In2SeS (space group Cm) was studied in PBE+D3(BJ), where its volume equals 27.5 A^3/atom.
Within DFT (r2SCAN), chalcopyrite AgGaSe2 (space group I-42d) is found to have a volume of 24.9 A^3/atom. Experimentally, it has a volume of 24.26 Å³/atom (diffraction).
MgO was studied in PBE+D3(BJ), where its volume equals 9.5 A^3/atom. When it is measured, the volume is 9.28 Å³/atom (77 K, diffraction).
Cd4HgTe5 (space group Imm2, no. 44) was studied in DFT-PBEsol, where its volume equals 34.3 A^3/atom.
MgZnGeS4 (space group Imma, no. 74) was studied in DFT (LDA), where its volume equals 19.0 A^3/atom.
MnFeB8 (space group P2/m) was studied in SevenNet-0 (machine-learned potential), where its volume equals 7.2 A^3/atom.
orthorhombic Sr2Si was studied in PBE+D3(BJ), where its volume equals 32.2 A^3/atom. As measured, it has a volume of 33.35 Å³/atom (diffraction).
Within DFT-PBEsol, Mg3ZnO4 (space group P-43m, no. 215) is found to have a volume of 11.9 A^3/atom.
Within DFT-PBEsol, Li4Ta3NbO12 (space group R3) is found to have a volume of 10.5 A^3/atom.
Within r2SCAN+D3(BJ), W3MoSe6Te2 (space group Pm, no. 6) is found to have a volume of 21.9 A^3/atom.
Within DFT (r2SCAN), CsKNa2Se2 (space group P-4m2, no. 115) is found to have a volume of 36.3 A^3/atom.
Within DFT (LDA), Pd3In (space group Pm-3m, no. 221) is found to have a volume of 15.3 A^3/atom.